{"formula": "C54 TiGe2", "sg": "Fddd", "experiment": "a = 8.611, b = 5.031, c = 8.789 Å (powder XRD, on the paper's own axes)", "xc": "DFT-LDA", "lattice parameter a [Å]": 4.949, "unit-cell edge length b [Å]": 8.452, "lattice constant c [Å]": 8.651}
{"formula": "MoS3TeW", "sg": "P3m1, #156", "case": "at a (0001) biaxial strain of +3%, indices referred to the ordered structure's axes", "xc": "PBE+D3(BJ)", "lattice parameter a [Å]": 3.327, "lattice constant c [Å]": 12.40}
{"formula": "CoPt", "sg": "P2/m, #10", "experiment": "CoPt (P4/mmm): density 15.5 g/cm³", "xc": "GGA-PBEsol", "lattice parameter a [Å]": 4.525, "unit-cell edge length b [Å]": 2.660, "lattice constant c [Å]": 6.454, "density [g/cm3]": 16.29, "average nearest-neighbor distance [Å]": 2.567, "conventional unit cell angle β [degrees]": 90.75}
{"formula": "C", "sg": "R-3m, #166", "case": "ε_biaxial = +0.5%, strain plane (111)", "xc": "GGA-PBEsol", "lattice parameter a [Å]": 2.528, "lattice constant c [Å]": 6.151}
{"formula": "Mg2O5Zn3", "sg": "Cm, #8", "case": "substitutional iron on the zinc site (FeZn) (site 3 of 3), 1/9 substitution", "xc": "GGA-PBEsol", "lattice parameter a [Å]": 10.74, "unit-cell edge length b [Å]": 3.247, "lattice constant c [Å]": 7.888, "average bond length at the dopant site (4 nearest neighbors) [Å]": 1.963, "change in average atomic volume [%]": 0.354}
{"formula": "GeO4Si", "sg": "Cmmm, #65", "xc": "GGA-PBE", "lattice parameter a [Å]": 6.131, "unit-cell edge length b [Å]": 6.206, "lattice constant c [Å]": 2.799, "density [g/cm3]": 5.136, "average nearest-neighbor distance [Å]": 1.824, "separation of the closest pair of atoms [Å]": 1.809}
{"formula": "GeHfO4", "sg": "Cmmm, #65", "xc": "DFT-LDA", "lattice parameter a [Å]": 6.455, "unit-cell edge length b [Å]": 6.576, "lattice constant c [Å]": 3.023}
{"formula": "orthorhombic InLaO3", "sg": "Pnma, #62", "experiment": "a = 5.932, b = 8.214, c = 5.718 Å (powder XRD, on the paper's own axes)", "xc": "GGA-PBE", "lattice parameter a [Å]": 6.011, "unit-cell edge length b [Å]": 8.346, "lattice constant c [Å]": 5.770, "density [g/cm3]": 6.924, "average nearest-neighbor distance [Å]": 2.232, "separation of the closest pair of atoms [Å]": 2.188}